First-principles data

| Compound | Space group | Case | lab value | Theory | Atomic volume [Å³ per atom] |
|---|---|---|---|---|---|
| tellurium trioxide | R-3c | under 5 GPa pressure | TeO3 (R-3c) at ambient pressure: volume 11.35 Å³/atom (diffraction) | PET-MAD-S 1.6 (machine-learned potential) | 11 |